formula & symmetry & system & theory & remark & result & experiment \\
\hline
KGdIr2Se6 & P4/mmm & -1.2% biaxial strain in the (001) plane & DFT-PBE & - & lattice constant a 4.766 Å; lattice constant c 10.41 Å; density 7.407 g/cm³; mean distance to the nearest neighbour 2.655 Å; shortest distance from Se to its first shell of neighbours 2.398 Å; longest distance from Se to its first shell of neighbours 3.370 Å & - \\
CsCl-type LiAg & Pm-3m & - & r2SCAN+rVV10 & - & volume 15.1 Å³ per atom & volume 15.90 Å³/atom (diffraction) \\
gamma-Ge$_3$N$_4$ & Fd$\bar{3}$m & - & SCAN & - & calculated smallest direct gap 2.593 eV & - \\
AgO$_4$I & I$\bar{4}$2m & +0.5% biaxial strain in the (001) plane & PBE+D3(BJ) & - & strain normal to the (001) plane -0.628 % & - \\
ZnCa$_2$N$_2$ & I4/mmm & +2.4% biaxial strain in the (001) plane, other dimensions held & DFT-PBEsol & - & mean distance to the nearest neighbour 2.042 Å; shortest distance from Ca to its first shell of neighbours 2.363 Å; longest distance from Ca to its first shell of neighbours 2.579 Å & - \\
Li2AgBi & P4/mmm & P4/mmm order with 33% unlike pairs & vdW-DF-C09 & doubtful: it includes the strain energy of another functional's geometry & energy relative to the Fm-3m order 68.84 meV/atom & - \\
NiMo$_2$TiGe$_8$ & Pm & - & DFT-PBE & - & formation energy -0.14 eV per atom & - \\
Y2InGaN4 & R3m & - & DFT-PBEsol & doubtful & mean electronic relative permittivity 10.12; long-wavelength refractive index (mean over directions) 3.182 & - \\
Mo$_2$W$_3$Ta & Cm & -1% uniaxial strain along [010] & DFT-PBEsol & - & density of states within about 0.2 eV of the Fermi level 0.414 states/eV per atom; energy relative to the unstrained cell 1.804 meV/atom; uniaxial stress, positive in tension -3.439 GPa & - \\
SnPbO$_2$ & P4mm & - & rVV10 & - & lowest optical phonon at the zone centre (negative if imaginary) 95.40 cm⁻¹ & - \\
AgTh$_2$ & I4/mcm & - & DFT-r2SCAN & - & density 11.29 g/cm³; mean distance to the nearest neighbour 3.116 Å; lattice constant a 7.626 Å; lattice constant c 5.785 Å; mean distance from the Ag site to its 10 nearest neighbours 3.160 Å & a = 7.56, c = 5.84 Å (CuAl2 type) \\
MgBaNa$_2$P$_2$O$_8$ & P$\bar{3}$ & -1.5% biaxial strain in the (0001) plane & DFT-PBE & - & volume 12.3 Å³ per atom & unstrained MgBaNa2P2O8 (P-3): volume 12.17 Å³/atom (diffraction) \\
Hf$_2$GeO$_6$ & Immm & - & SevenNet-0 (machine-learned potential) & - & volume 10.4 Å³ per atom & - \\
Zr2NTe & Pmm2 & - & DFT (LDA) & - & volume 17.5 Å³ per atom & - \\
GaN & - & -1.5% uniaxial strain along [0001] & DFT-PBEsol & - & static dielectric constant 10.3 & unstrained GaN (wurtzite, P63mc): static permittivity 8.9 (298 K) \\
ordered Zr$_{0.5}$Hf$_{0.5}$Cu & Pmma & - & DFT-PBE & - & lattice constant a 4.136 Å; lattice constant b 3.224 Å; lattice constant c 10.43 Å; density 9.473 g/cm³; mean distance to the nearest neighbour 2.651 Å; shortest distance from Hf to its first shell of neighbours 2.754 Å & - \\